crystal; space group; system; theory; remark; result; measured
ordered GaP0.5As0.5; P-4m2; at the lattice parameters of In2PAs; PET-OMAD-S+D3(BJ) (machine-learned potential); -; "Hill shear modulus 33.95 GPa; isotropic Young's modulus in the Voigt–Reuss–Hill (VRH) scheme 68.98 GPa; C11 71.71 GPa; C12 -4.83 GPa; C13 4.73 GPa; C33 61.06 GPa"; -
AlInO3; R3c; -; LDA; -; average electron effective mass 0.29 m_e; -
Sr2ZnMnAs3; C2/m; -; GGA-PBE; -; total magnetic moment per atom 0.57 μB/atom; -
bismuth (Bi); P4/nmm; under 1.5 GPa pressure; LDA; doubtful; lowest ω_opt(Γ) (< 0 if imaginary) 14.86 1/cm; -
hexagonal zinc selenide; -; (0001) biaxial strain, ε_∥ = +2%, ε_⊥ = 0; PET-MAD-S 1.6 (machine-learned potential); -; "strain energy per atom 7.840 meV/atom; average in-plane stress (tensile positive) 2.644 GPa"; -
Mo; Im-3m; at 6 GPa; spline MEAM (force field); -; volume per atom 15.5 Å³/atom; Mo (Im-3m) at ambient pressure: volume = 15.58 Å³/atom (diffraction)
Sc3Ta2; P3m1; -; GGA-PBEsol; -; formation energy from the elements 0.19 eV per atom; -
wurtzite aluminum antimonide; -; +2.4% isotropic strain within the (0001) plane; GGA-PBE; without LO-TO splitting; highest-frequency Γ mode without LO–TO splitting 303 1/cm; unstrained AlSb (F-43m): highest zone-centre phonon = 319 cm⁻¹ (infrared reststrahlen reflectivity)
SnGe2S3; Immm; -; WC; -; volume per atom 21.2 Å³/atom; -
ScGaN2; R-3m; -; rev-vdW-DF2; -; volume per atom 10.6 Å³/atom; -
Sc4In3N7; R-3m; R-3m chemical order, 43% hetero-pairs; LDA; doubtful: it includes the strain energy of another functional's geometry; total energy with respect to the R-3m configuration with 29% unlike-atom pairs 11.33 meV/atom; -
GeHfO4; P321; -; r²SCAN; -; average electron effective mass 0.62 m_e; -
GaSbSeTe2; -; two-dimensional (2D) nanosheet; GGA-PBE; -; calculated min. direct gap 0.774 eV; -
ordered Hf0.5Zr0.5Se1.5Te0.5; P3m1; -1.5% isotropic strain within the (0001) plane; r2SCAN+D3(BJ); -; "lattice parameter along the a axis 3.756 angstrom; c 12.77 angstrom; crystallographic density D_x 6.750 g/cm3; average distance from each atom to its closest neighbor 2.699 angstrom; minimum first-shell coordination distance d_min of Se 2.638 angstrom; longest center-to-vertex distance in the Se coordination polyhedron 2.686 angstrom"; -
In2AlN2As; P3m1; -; PW91; doubtful: it includes the strain energy of another functional's geometry; formation energy from the elements -0.22 eV per atom; -
ordered Mg0.5Cd0.5S0.5Se0.5; Pmm2; at the lattice parameters of MgZnSSe; GGA-PBE; -; calculated min. direct gap 1.953 eV; -
MgCuZn4O6; P3m1; -1.5% isotropic strain within the (0001) plane; GGA-PBE; -; "max. atomic spin moment m_s 0.299 Bohr magnetons; strain energy per atom 3.693 meV/atom; average in-plane stress (tensile positive) -3.161 GPa"; -
wurtzite BP; P63mc; -; HSE; -; calculated min. direct gap 3.640 eV; BP (F-43m): smallest direct gap = 4.25 eV (film, photo- and electroreflectance)
ordered Ga0.75Al0.25As; Pmm2; (100) biaxial strain, ε_∥ = +2%, ε_⊥ = 0; GGA-PBEsol; -; lowest ω_opt(Γ) (< 0 if imaginary) 73.51 1/cm; -
CrGa4; C2/m; (001) biaxial strain, ε_∥ = +2%, ε_⊥ = 0; LDA; -; "D(E) averaged from about 0.4 eV below to about 0.4 eV above E_F 0.506 states/eV per atom; max. atomic spin moment m_s 3.230 Bohr magnetons"; -
CuAlCr4S8; F-43m; (111) biaxial strain, ε_∥ = +2%, ε_⊥ = 0; PET-OMat-S (machine-learned potential); -; "strain energy per atom 8.497 meV/atom; average in-plane stress (tensile positive) 3.776 GPa"; -
ordered In0.25Ga0.75S; P3m1; -; PBE+D3(BJ); -; lowest ω_opt(Γ) (< 0 if imaginary) 23.10 1/cm; -
HfZr2Ta2N5; R-3m; -; GGA-PBEsol; -; volume per atom 11.1 Å³/atom; -
CaFeNbO5; Cc; -; r²SCAN; -; max. atomic spin moment m_s 3.990 Bohr magnetons; -
ordered In0.5Al0.5P; P-4m2; -; GFN1-xTB (tight binding); -; volume per atom 23.7 Å³/atom; -
CoNbSe4; P-6m2; -; rev-vdW-DF2; -; volume per atom 19.6 Å³/atom; -
TiSiC2; P3m1; -; GGA-PBEsol; -; "lattice parameter along the a axis 3.176 angstrom; c 15.90 angstrom; crystallographic density D_x 3.586 g/cm3; average distance from each atom to its closest neighbor 1.932 angstrom"; -
SnCdO2; P4mm; at 3 GPa; PBE+D3(BJ); -; "crystallographic density D_x 6.966 g/cm3; average distance from each atom to its closest neighbor 2.206 angstrom"; -
Co2Ni2SiGe; P-6m2; -; GGA-PBE; -; D(E) averaged from about 0.2 eV below to about 0.2 eV above E_F 0.743 states/eV per atom; -
sodium chromium pyrophosphate (NaCrP2O7); P2_1; -; PBE+U; -; calculated band gap on the k-point mesh, which may exceed the true gap (0 if below 0.1 eV) 2.89 eV; -
alpha-germanium telluride; R3m; -0.8% isotropic strain within the (0001) plane; GGA-PBEsol; -; volume per atom 26.0 Å³/atom; unstrained GeTe (Fm-3m): volume = 27.27 Å³/atom (diffraction)
RhCoAl2; P4/mmm; -; MACE-MPA-0 (machine-learned potential); without LO-TO splitting; highest-frequency Γ mode without LO–TO splitting 349 1/cm; -